{"compound": "NiCO3", "space_group": "R-3c", "method": "revTPSS", "lattice constant a [Å]": 4.605, "lattice constant c [Å]": 14.644, "observed": "a = 4.608, c = 14.805 Å (calcite type)"}
{"compound": "hexagonal Ce3Al", "method": "PBE0", "lattice constant a [Å]": 7.165, "lattice constant c [Å]": 5.442, "observed": "a = 7.04, c = 5.45 Å (hexagonal)"}
{"compound": "wurtzite-derived BeSiN2", "method": "AM05", "lattice constant a [Å]": 4.975, "lattice constant b [Å]": 5.745, "lattice constant c [Å]": 4.675, "observed": "a = 4.977, b = 5.747, c = 4.674 Å (diffraction, on the paper's own axes)"}
{"compound": "monoclinic Ba2ZnSi2O7", "space_group": "#15", "method": "revPBE+D3", "lattice constant a [Å]": 8.467, "lattice constant b [Å]": 10.767, "lattice constant c [Å]": 8.485, "cell angle β [degrees]": 111.29}